Simulation summary

According to WC, LiNbO₃ (C2/c) has an average volume per atom of 12.1 Å3/atom. As measured, LiNbO3 (R3c) has a volume of 10.61 Å³/atom (293 K, diffraction).

At the rigid-ion Morse (force field) level, Ba2SnTiO6 (Pmm2) (remark: doubtful) shows an average volume per atom of 13.4 Å3/atom.

According to GFN1-xTB (tight binding), Al₄SbP₃ (P4̄3m) has an average volume per atom of 22.1 Å3/atom.

According to LDA, Te (Pm3̄m) (Pm-3m starting model) has an average volume per atom of 31.4 Å3/atom. When Te (P3121) is measured, the volume is 33.99 Å³/atom (diffraction).